Formula, Space group, System, Method, Remark, Result, measured
Cd₂TeCl₂, No. 164, -, DFT (LDA), -, formation energy -0.84 eV per atom, -
A15 Mo₃Al, No. 223, [111] axis strained uniaxially by +2%, DFT-PBEsol, -, "density of states within about 0.2 eV of the Fermi level 0.443 states/eV per atom; energy relative to the unstrained cell 5.083 meV/atom; uniaxial stress, positive in tension 5.565 GPa", -
Ca₃ZnO, No. 221, -, DFT (LDA), -, volume 20.6 Å³ per atom, -
Pb₄MnSe₂Te₃, No. 107, -, DFT-HSE06, not the ground state, lattice constant a 4.451 Å; lattice constant c 31.31 Å; density 7.625 g/cm³; mean distance to the nearest neighbour 2.976 Å; shortest distance from Mn to its first shell of neighbours 2.648 Å; longest distance from Mn to its first shell of neighbours 3.156 Å, -
IrCu₄Ag₄, No. 139, -, r2SCAN+rVV10, -, density of states within about 0.2 eV of the Fermi level 0.372 states/eV per atom, -
V₂WN₃, No. 143, -, DFT-PBEsol, -, volume 9.6 Å³ per atom, -
Ca₄Ni₄Pb, No. 12, -, MACE-MPA-0 (machine-learned potential), without LO-TO splitting, highest zone-center phonon frequency 215 cm⁻¹, -
TaNbS₂Te₂, No. 156, -, PBEsol+DMFT, -, largest lasting moment of a d shell in the paramagnet 0.287 μB; largest instantaneous moment of a d shell 1.723 μB; mass enhancement of the quasiparticles 1.089, -
CoCu₃, No. 63, parallel spins, HISS, doubtful, net magnetic moment 0.49 μB per atom, -
ScPdGa, Pnma, -, DFT-PBEsol, -, lattice constant a 6.208 Å; lattice constant b 4.344 Å; lattice constant c 7.504 Å; density 7.257 g/cm³; mean distance to the nearest neighbour 2.607 Å; shortest distance from Pd to another atom 2.516 Å, "a = 6.281, b = 4.358, c = 7.552 Å (X-ray diffraction, on the paper's own axes)"
YPd, No. 63, -, sX-LDA, -, density of states within about 0.2 eV of the Fermi level 0.634 states/eV per atom; mean Fermi velocity 5.205 10⁵ m/s, -
In₂Ga₂Al₂PN₅, No. 5, -, DFT-r2SCAN, -, lattice constant a 6.751 Å; lattice constant b 28.59 Å; lattice constant c 4.783 Å; density 5.320 g/cm³; mean distance to the nearest neighbour 2.004 Å; β of the conventional cell 134.9 °, -